Simulation summary

According to GGA-PBEsol, CaCoIn₂ in Cmcm, #63 has a DOS within ~0.2 eV of EF of 0.797 states/eV per atom.

At the GGA-PBEsol level, SrMnZnSb in P4/nmm (remark: not the ground state) shows a polycrystalline transverse sound velocity of 1.432 km/s and an elastic-constant Debye temperature TD of 168.0 K.

According to GAM, V₂Ta₃Si₄ in P2₁/c, #14 has a DOS within ~0.4 eV of EF of 0.641 states/eV per atom.

According to GGA-PBEsol, ordered HgS₀.₂₅Se₀.₇₅ in Pmm2, #25 (remark: without LO-TO splitting) has a top zone-centre optical mode of 243 cm⁻¹.

According to optB88-vdW, ordered HfPtSe₂.₅Te₁.₅ in Pm, #6 has a calculated band gap of 0.00 eV.

According to GW (G₀W₀@HSE06), Sc₂Si₄O₁₁ in P1̄, #2 (-0.8% uniaxial strain along [100]) has a calculated direct gap Eg,dir of 7.677 eV.

At the HSE12s level, TaAu in P4/mmm, #123 shows a DOS within ~0.2 eV of EF of 0.529 states/eV per atom, an average electron speed at the Fermi level of 7.683 10⁵ m/s, a VRH shear modulus G of 84.24 GPa, an E_VRH of 222.9 GPa, an elastic constant C11 of 339.2 GPa and an elastic constant C12 of 134.1 GPa.

At the r²SCAN level, indium tantalate in Cmcm, #63 (-1.6% biaxial strain in the (001) plane) shows a V/N of 14.5 Å³/atom. As measured, unstrained InTaO4 (P2/c) has a volume of 11.98 Å³/atom (diffraction).

At the AM05 level, Sn₂N₂Se in P6₃/mmc, #194 (remark: doubtful: it includes the strain energy of another functional's geometry) shows a formation energy per atom of 0.25 eV/atom.

At the SevenNet-0 (machine-learned potential) level, rock-salt plutonium monoantimonide (+2.25% biaxial strain in the (001) plane) shows a V/N of 31.9 Å³/atom. Experiment gives unstrained PuSb (Fm-3m) a volume of 30.15 Å³/atom (diffraction).

At the GGA-PBEsol level, Fe₂As₂O₇ in P2₁/c, #14 shows a ⟨dNN⟩ (As site, 4-fold coordination) of 1.736 angstrom.

According to MACE-MPA-0 (machine-learned potential), Mn₃Co₄Al in Cmmm, #65 has a V/N of 11.8 Å³/atom.

According to HSE, ordered In₀.₇₅Ga₀.₂₅N in R3̄m, #166 (at 5 GPa) has a (V − V0)/V0 of -2.264 %.

According to GGA-PBEsol, wurtzite LiBr in P63mc (at 1.5 GPa) has a frequency of the lowest Γ-point optical mode (negative values denote imaginary frequencies) of 37.45 cm⁻¹, a mean high-frequency relative permittivity of 2.933, an isotropically averaged refractive index n(λ → ∞) of 1.713 and a double refraction (ne − no) of 0.015. Experiment gives LiBr (Fm-3m) at ambient pressure an electronic permittivity of 3.2 (from n squared) and a refractive index of 1.784 (at 589.3 nm).

At the PBEsol+D3(BJ) level, C4F6 in R-3m (+3% biaxial strain in the (0001) plane, other dimensions held) (remark: without LO-TO splitting) shows a top zone-centre optical mode of 2339 cm⁻¹.

At the OFR2 level, CaAuZn2Ge in I4mm shows a DOS within ~0.2 eV of EF of 0.320 states/eV per atom.

At the PBEsol+DMFT level, VPtSe₄ in C2/m, #12 (on the lattice of MnPtSe4) shows a highest long-lived on-site d-electron moment in the paramagnetic (PM) phase of 1.619 μ_B, an instantaneous d-shell moment (maximum over sites) of 2.309 μ_B and a mass enhancement m*/m of 2.959.

At the TASK level, Mg2C in Fm-3m shows a hole effective mass (harmonic mean over directions) of 0.695 m_0.

According to rVV10, C₁₄H₁₂N₂Se₄ in P1̄, #2 has a DOS within ~0.4 eV of EF of 0.110 states/eV per atom.

According to HSE06+D3, C₁₆H₁₂N₈O₂ in P1̄, #2 has a calculated band gap of 3.05 eV.

At the r²SCAN+SOC level, ordered Hf₀.₅Ti₂.₅C₂ in P3m1, #156 shows a DOS within ~0.2 eV of EF of 0.295 states/eV per atom.

According to HSE, Ti₁₀Zn₈GaGe in I4/mmm, #139 has a V/N of 15.4 Å³/atom.

According to MACE-MPA-0 (machine-learned potential), ordered LaBi₂O₄Br₀.₅Cl₀.₅ in I4/mmm, #139 (remark: without LO-TO splitting) has a top zone-centre optical mode of 502 cm⁻¹.

At the r²SCAN level, ordered Ga₀.₂₅Sc₀.₂₅Al₀.₅N in I4̄m2, #119 shows a V/N of 9.4 Å³/atom.

At the r²SCAN+rVV10 level, LuNiC₂ in P4/nmm, #129 shows a V/N of 10.8 Å³/atom.

At the GGA-PBEsol level, manganese tetraboride in Immm, #71 (+4.5% shear strain between [001] and [100]) shows a calculated band gap of 0.00 eV.

At the GGA-PBEsol level, FeNi₉Cu₂ in P4/mmm, #123 shows a total magnetic moment per atom of 0.61 Bohr magnetons per atom.

At the HSE level, MgPd₅Ag₂ in I4/mmm, #139 shows an elastic constant C33 of 169.4 GPa, an elastic constant C44 of 66.34 GPa, a Voigt-Reuss-Hill Poisson ratio ν_VRH of 0.341, a longitudinal acoustic velocity (polycrystalline average) of 4.330 km/s, a polycrystalline transverse sound velocity of 2.129 km/s and an elastic-constant Debye temperature TD of 284.0 K.

At the HSE level, TiMnPd6 in P4/mmm (at 10 GPa) shows a polycrystalline transverse sound velocity of 2.546 km/s and an elastic-constant Debye temperature TD of 352.3 K.

According to r²SCAN, Ba₂CoB₂O₆ in R3̄m, #166 (+1.2% biaxial strain in the (0001) plane) has a calculated band gap of 0.00 eV.

According to LDA, Mg2CdZnS4 in P3m1 has a hole effective mass (harmonic mean over directions) of 0.521 m_0.

At the GGA-PBEsol level, AlN in F-43m (at 3 GPa) (remark: doubtful) shows a hole effective mass (harmonic mean over directions) of 0.654 m_0.